DFT-HSE06 run on AgCdInSe3 (Cm) finished: computed maximum gap around the Fermi energy = 0.738 eV, computed electronic gap between occupied and empty levels = 0.738 eV
DFT-HSE06 run on SiO2 (P212121), Au substituting for Si (site 2 of 2), 1 in 16 finished: computed maximum gap around the Fermi energy = 3.315 eV, computed electronic gap between occupied and empty levels = 1.269 eV, total spin moment per cell = 1 μ_B, maximum spin magnetic moment on a single atom = 0.307 μ_B; vs measured: undoped SiO2 (amorphous, fused silica): band gap = 8.9 eV
HSE06+D3(BJ) run on Sn3GeS2Se6 (P3m1), neutral Se-site vacancy (V(Se)) (site 6 of 6), 36-site supercell finished: computed maximum gap around the Fermi energy = 1.067 eV, computed electronic gap between occupied and empty levels = 1.067 eV
DFT-HSE06 run on MoTe2 (molybdenum ditelluride), sheet finished: computed maximum gap around the Fermi energy = 1.645 eV, computed electronic gap between occupied and empty levels = 1.645 eV
WC run on Pb4SnSe2Te3 (Imm2) finished: computed maximum gap around the Fermi energy = 0.356 eV, computed electronic gap between occupied and empty levels = 0.356 eV
PBEsol+U run on alpha-nickel molybdate finished: computed maximum gap around the Fermi energy = 2.389 eV, computed electronic gap between occupied and empty levels = 2.389 eV; vs measured: band gap = 2.2 eV
OFR2 run on Sr5Cu2O8 (I4/mmm), neutral Sr-site vacancy (V(Sr)) (site 2 of 2), 45-site supercell (remark: doubtful: the moment doesn't fit the electron count, so bands are partly filled on this k-mesh) finished: computed maximum gap around the Fermi energy = 0.452 eV, computed electronic gap between occupied and empty levels = 0.000 eV
HISS run on Li5PbNb2O8 (P2), pair in the far arrangement finished: computed maximum gap around the Fermi energy = 1.901 eV, computed electronic gap between occupied and empty levels = 1.106 eV
HSE06+D3(BJ) run on BiSbSe3 (Pmn21), Ti substituting for Bi (5-fold site), 1 in 8 finished: computed maximum gap around the Fermi energy = 1.119 eV, computed electronic gap between occupied and empty levels = 0.000 eV
DFT-HSE06 run on stannite Cu2HgSnS4, Pt-for-Sn substitution (Pt(Sn)), 1 in every 5 substituted finished: computed maximum gap around the Fermi energy = 0.285 eV, computed electronic gap between occupied and empty levels = 0.285 eV; vs measured: undoped Cu2HgSnS4 (I-42m): optical gap = 0.9 eV (at an unstated temperature)
r2SCAN+D3(BJ)-ATM run on MgBeSe2 (Cm), As substituting for Se (next to 1 Be), 1 in 24 finished: computed maximum gap around the Fermi energy = 1.937 eV, computed electronic gap between occupied and empty levels = 0.753 eV
B3LYP run on Hg2SO4 (mercury(I) sulfate) (P2/c), neutral Hg-site vacancy (V(Hg)), 28-site supercell finished: computed maximum gap around the Fermi energy = 3.167 eV, computed electronic gap between occupied and empty levels = 3.167 eV
DFT (LDA) run on Mo4S3Se3Te2 (Cm) finished: computed maximum gap around the Fermi energy = 0.415 eV, computed electronic gap between occupied and empty levels = 0.415 eV
DFT-PBEsol run on Rb3LaCl6 (R-3), neutral Rb vacancy (site 2 of 2), 30-atom cell finished: computed maximum gap around the Fermi energy = 4.747 eV, computed electronic gap between occupied and empty levels = 0.000 eV
r2SCAN+rVV10 run on BeZnTe2 (P-4m2), neutral Be-on-Te antisite, 32-atom cell finished: computed maximum gap around the Fermi energy = 0.585 eV, computed electronic gap between occupied and empty levels = 0.585 eV
DFT-HSE06 run on Al2O3 (aluminum oxide) (Pm) finished: computed maximum gap around the Fermi energy = 6.295 eV, computed electronic gap between occupied and empty levels = 6.295 eV; vs measured: Al2O3 (sapphire, R-3c): band gap = 9.0 eV (300 K)
DSH run on MgSeO4 (magnesium selenate) (Pnma), Zn-for-Mg substitution (Zn(Mg)), 1 in every 8 substituted finished: computed maximum gap around the Fermi energy = 8.222 eV, computed electronic gap between occupied and empty levels = 8.222 eV
r2SCAN0 run on V2IrCoSi2 (Pm) finished: computed maximum gap around the Fermi energy = 2.070 eV, computed electronic gap between occupied and empty levels = 2.070 eV
GW (G0W0@PBEsol) run on SrAsH (R3m), neutral O interstitial (O(i)), 48-site supercell finished: computed maximum gap around the Fermi energy = 1.364 eV, computed electronic gap between occupied and empty levels = 1.364 eV
HSE06@PBE run on berndtite (tin(IV) sulfide) (P-3m1), neutral S-on-Sn antisite (S(Sn)), 27-site supercell finished: computed maximum gap around the Fermi energy = 2.086 eV, computed electronic gap between occupied and empty levels = 2.086 eV; vs measured: undoped SnS2 (hexagonal, P-3m1): band gap = 2.3 eV
DFT-PBEsol run on Mg3Cd5Se8 (Pm), neutral Se-site vacancy (V(Se)) (site 2 of 6), 32-site supercell finished: computed maximum gap around the Fermi energy = 1.759 eV, computed electronic gap between occupied and empty levels = 1.759 eV
HSE06+D3(BJ) run on Mo3S3SeTe2 (Cm) finished: computed maximum gap around the Fermi energy = 1.163 eV, computed electronic gap between occupied and empty levels = 1.163 eV
HSE06+D3(BJ) run on Al2Te2ClI (Cm), Si substituting for Al (next to 1 Cl), 1 in 12 finished: computed maximum gap around the Fermi energy = 1.785 eV, computed electronic gap between occupied and empty levels = 0.000 eV
DFT-HSE06 run on BaSrAl4O8 (Imm2), neutral O self-interstitial (O(i)), 28-site supercell finished: computed maximum gap around the Fermi energy = 6.117 eV, computed electronic gap between occupied and empty levels = 6.117 eV